Simulation summary

Formula	Space group	Case	Theory	Result	experiment
Nb1 S2	R3m	nanosheet, 2-layer slab	r²SCAN+D3(BJ)	calculated bandgap 0.00 eV	bulk Nb1 S2 (P63/mmc): band gap = 0 eV (a metal, no gap)
Se4 Ti1 Zr1	P2/m	Mg at the Ti position, substituted fraction x = 1/4	PBEsol	mean density of states in a window of roughly ±0.4 eV centred on E_F 0.314 states/eV per atom	-
MoVS4	C2/m	-	optB88-vdW	mean density of states in a window of roughly ±0.4 eV centred on E_F 0.540 states/eV per atom	-
YTiNO2	I212121	-	r2SCAN	calculated maximum gap around the Fermi energy 1.730 eV; calculated HOMO-LUMO gap 1.730 eV	-
Al3 As1 Ga3 Sb5	Pm	In at the Ga position (site 1 of 3), substituted fraction x = 1/6	r²SCANh	calculated maximum gap around the Fermi energy 1.103 eV; calculated HOMO-LUMO gap 1.103 eV	-
Co2PtCu5	Cmmm	Ru substituting for Co (next to 2 Co and 10 Cu), 1 in 8	PBEsol	mean density of states in a window of roughly ±0.4 eV centred on E_F 0.911 states/eV per atom; spin polarization near E_F -57.04 %; highest spin magnetic moment among all atomic sites 1.641 μB	-
Ru1 V2(10-10) surface	P-3m1	t_film = 10.7 Å	HSE12s	mean density of states in a window of roughly ±0.2 eV centred on E_F 0.666 states/eV per atom	-
Co3 Cu5 Ni6	Cm	-	PBEsol	a 20.58 Å; b 2.465 Å; c 5.936 Å; density 9.374 g/cm3; nearest-neighbor distance averaged over all atoms 2.429 Å; β (conventional cell) 95.01 degrees	-